At the DFT-r2SCAN level, SnYLi in P63/mmc shows a net magnetic moment μ of 0.00 μ_B/atom. According to DFT-HSE06, Cu2BeSiTe4 in I-42m has a calculated electronic band gap of 0.82 eV. According to DFT-r2SCAN, V4Cu3LiO12 in R3 has a calculated direct band gap of 0.76 eV. At the DFT (LDA) level, quartz-type BPO4 (compare: structure) shows a DFT-LDA atomic volume of 9.32 Å³ per atom and an energy of formation ΔE_f (DFT-LDA) of -2.634 eV/atom. In experiments on BPO4 (P3121), the volume is 9.48 Å³/atom (diffraction). According to DFT-r2SCAN, Ir2Sr3O9 in R-3m has an E_form of -1.88 eV/atom. According to DFT-r2SCAN, Be3ScB2 in P6/mmm has a cell volume per atom of 9.1 Å³ per atom. At the r2SCAN+rVV10 level, NbCsBr6 in C2/c shows a ρ_calc of 4.51 g/cc, a formation energy ΔE_cp relative to the most competing phases of -58 meV per atom and a cohesive energy of 3.38 eV/atom. At the DFT-PBE level, Pr2NCl3 in Ibam (remark: 4f levels left out) shows a calculated electronic band gap of 3.38 eV. According to r2SCAN+U, MoMgNaF6 in P42nm (remark: the magnetic order is undecided) has a net magnetic moment μ of 0.33 μ_B/atom. At the DFT-PBE level, PdNiMn2 in P4/mmm shows a net magnetic moment μ of 0.00 μ_B/atom. At the r2SCAN+rVV10 level, BiTlTe2 in C2/m shows a net magnetic moment μ of 0.00 μ_B/atom. According to DFT-r2SCAN, Be3Ni2Zr in P6/mmm has an E_form of -0.45 eV/atom.